* Cr2FeCoO6 [R3], +1% biaxial strain in the (11-20) plane, other dimensions held: DFT-PBEsol maximum site-projected spin moment 3.452 μB, strain-induced change in total energy 2.469 meV per atom, mean in-plane stress σ_∥ (positive = tensile) 4.220 GPa
* NaMn5O8 [Pmna]: PBE+U maximum site-projected spin moment 4.520 μB
* CuSeO4 [Cmcm]: PBEsol+U maximum site-projected spin moment 0.741 μB; vs measured: CuSeO4 (Pnma): ordered moment = 0.9 μB (for Cu, give or take 0.1, at 7.2 K, by neutron diffraction, on a powder)
* cubic K2ReBr6 [Fm-3m]: DFT-PBE (remark: not the ground state) maximum site-projected spin moment 1.935 μB
* HfVO4 [P-4m2], lattice fixed to that of HfSnO4: DFT-PBE maximum site-projected spin moment 1.055 μB
* Fe2Co4InAl [R-3m], (0001) biaxial strain, ε = +1.2%: DFT (LDA) maximum site-projected spin moment 2.876 μB
* ZnMn2O4 [Imma], (001) biaxial strain, ε = -0.5%: MS2 maximum site-projected spin moment 4.188 μB
* CoZn3Fe8O16 [P-4m2]: PBE+U maximum site-projected spin moment 4.310 μB
* ErS2 [P4/nmm]: hybrid DFT (HSE06) maximum site-projected spin moment 2.991 μB
* α-FeSO4 [Cmcm], spins ferromagnetic: DFT-PBE maximum site-projected spin moment 3.325 μB; vs measured: FeSO4 (orthorhombic, Cmcm): ordered moment = 4.1 μB (for Fe, 4.2 K)
* CdCl2-type CoCl2, +1.6% strain along [11-20], no Poisson relaxation: LDA (VWN) maximum site-projected spin moment 2.485 μB; vs measured: unstrained CoCl2 (rhombohedral, R-3m): ordered moment = 3.1 μB (for Co, neutron diffraction)
* Ba2ZrRuO6 [Fm-3m], lattice fixed to that of Ba2TiRuO6: hybrid DFT (HSE06) maximum site-projected spin moment 1.135 μB
* LiMnRuO4 [Imma]: DFT (r2SCAN) maximum site-projected spin moment 3.860 μB
* BiFeO2S [P4mm], under uniaxial strain of +4.5% in the [110] direction: hybrid DFT (HSE06) maximum site-projected spin moment 3.905 μB
* EuFe4P2 [P4_2/mnm]: PBE+U maximum site-projected spin moment 6.650 μB
* ZrTi2NbO8 [P-1]: r2SCAN+rVV10 maximum site-projected spin moment 0.358 μB
* KEuHfMoO6 [F-43m]: PBE+U maximum site-projected spin moment 6.717 μB
* CaFeOS [Cmc2_1], under an applied pressure of 4 GPa: DFT-PBE maximum site-projected spin moment 2.890 μB
* MnBr2 [C2/m], (001) biaxial strain, ε = +0.8%: HSEsol maximum site-projected spin moment 4.547 μB; vs measured: unstrained MnBr2 (CdI2 type, P-3m1): ordered moment = 5 μB (for Mn)
* ilmenite-type MnGeO3, +2% strain along [0001], no Poisson relaxation: DFT-PBE maximum site-projected spin moment 4.769 μB; vs measured: unstrained MnGeO3 (R-3): ordered moment = 4.6 μB (for Mn, 4.2 K, time-of-flight neutron powder diffraction)
* tolbachite (CuCl2): PBE+D3(BJ) maximum site-projected spin moment 0.490 μB, total-energy difference E − E_R-3m -47.77 meV per atom; vs measured: ordered moment = 0.5 μB (monoclinic layered, for Cu, 2 K, neutron powder diffraction)
* NiAs-type MnSe [P6_3/mmc], (0001) biaxial strain, ε = +1%: DFT (r2SCAN) maximum site-projected spin moment 4.298 μB
* CsKMnF4 [I4mm]: hybrid DFT (HSE06) maximum site-projected spin moment 4.633 μB
* VTe2, sheet, on the lattice of MoTe2: DFT (LDA) maximum site-projected spin moment 0.612 μB